{"formula": "Ti8Al4CN3", "sg": "P-3m1", "case": "(0001)-plane biaxial strain: +1%", "xc": "GGA-PBEsol", "volume [Å³ per atom]": 13}
{"formula": "TiSi", "sg": "Cmmm", "xc": "GGA-PBE", "density of states within about 0.2 eV of the Fermi level [states/eV per atom]": 0.536}
{"formula": "VSeO4", "sg": "P2_1/c", "case": "AFM, alternating (010) planes", "xc": "PBE0", "computed smallest direct gap [eV]": 4.237, "largest spin moment on one atom [μB]": 1.038}
{"formula": "CuF2", "case": "two-dimensional crystal, biaxial in-plane strain ε = +2.4%", "xc": "GGA-PBEsol", "net magnetic moment [μB per atom]": 0.0}
{"formula": "SnSSe", "case": "sheet, -2.4% uniaxial strain along a shortest lattice vector", "xc": "HSE06@PBE", "computed smallest direct gap [eV]": 2.154}
{"formula": "ScAl3O6", "sg": "R3", "xc": "GGA-PBEsol", "remark": "doubtful", "hole mass (harmonic mean over directions) [m_e]": 1.020}
{"formula": "GaAl2N3", "sg": "C222", "case": "(100)-plane biaxial strain: +3%", "xc": "GGA-PBEsol", "hole mass (harmonic mean over directions) [m_e]": 0.549, "energy relative to the unstrained cell [meV/atom]": 14.63, "mean in-plane stress, positive in tension [GPa]": 7.055}
{"formula": "δ-GaSe", "case": "(0001)-plane biaxial strain: +2.4%", "observed": "GaSe (P63mc): band gap 2.3 eV (film, 3 layers, 77 K, scanning tunnelling spectroscopy)", "xc": "PBE+D3(BJ)", "computed smallest direct gap [eV]": 0.300}
{"formula": "ScPb2TaO6", "sg": "Pmm2", "xc": "MACE-MPA-0 (machine-learned potential)", "volume [Å³ per atom]": 14}
{"formula": "Ca4BiI5", "sg": "I4/mmm", "xc": "PBE+D3(BJ)", "hole mass (harmonic mean over directions) [m_e]": 0.519}
{"formula": "In2SeS", "sg": "R3m", "case": "+1.12% [1-100]/[0001] shear strain", "xc": "PBE+D3(BJ)", "energy relative to the unstrained cell [meV/atom]": 0.111, "shear stress [GPa]": 0.127}
{"formula": "Mg4SSeTe2", "sg": "Pm", "case": "at p = 1.5 GPa", "xc": "HSE06@PBE", "computed band gap [eV]": 2.7}